Calculated properties

According to Stillinger-Weber (force field), zinc(II) sulfide (P63mc, hexagonal) (at 5 GPa) has a volume of 18.9 Å³/atom. Experiment gives ZnS (10-layer polytype, P63mc) at ambient pressure a volume of 19.76 Å³/atom (diffraction). According to HISS+SOC, TiPt3Ag2 (Cmmm) has a volume of 15.7 Å³/atom. At the r²SCAN+D3(BJ)-ATM level, Zr2NbPtS8 (Imm2, orthorhombic) shows a density of states within about 0.4 eV of the Fermi level of 0.384 states/eV per atom. At the r2SCAN level, Cs2NaAgF6 (Fm-3m) (remark: doubtful: the average over energy may be far from the value at the Fermi level itself, and can even change the other way) shows a density of states within about 0.2 eV of the Fermi level of 0.953 states/eV per atom. At the MACE-MPA-0 (machine-learned potential) level, Sr2Ag2MnO2Se2 (I4/mmm) shows a bulk modulus of 57 GPa. According to PBEsol, BeMn3Te4 (P-4m2, tetragonal) has a magnetic moment of 0.00 μB/atom. At the HSE06+D3 level, CO2-III (Cmce) (at 4 GPa) (remark: doubtful: two programs disagree under rVV10) shows a computed band gap of 8.61 eV. According to r2SCAN, Co4Ni3Ir (P2/m, monoclinic) has a magnetic moment of 1.28 μB/atom.